{"formula": "Ga2Te5", "sg": "Cmc2_1", "xc": "rev-vdW-DF2", "computed smallest direct gap [eV]": 0.774, "experiment": "Ga2Te5 (I4/m): smallest direct gap 1.36 eV (film, optical absorption corrected for scattering)"}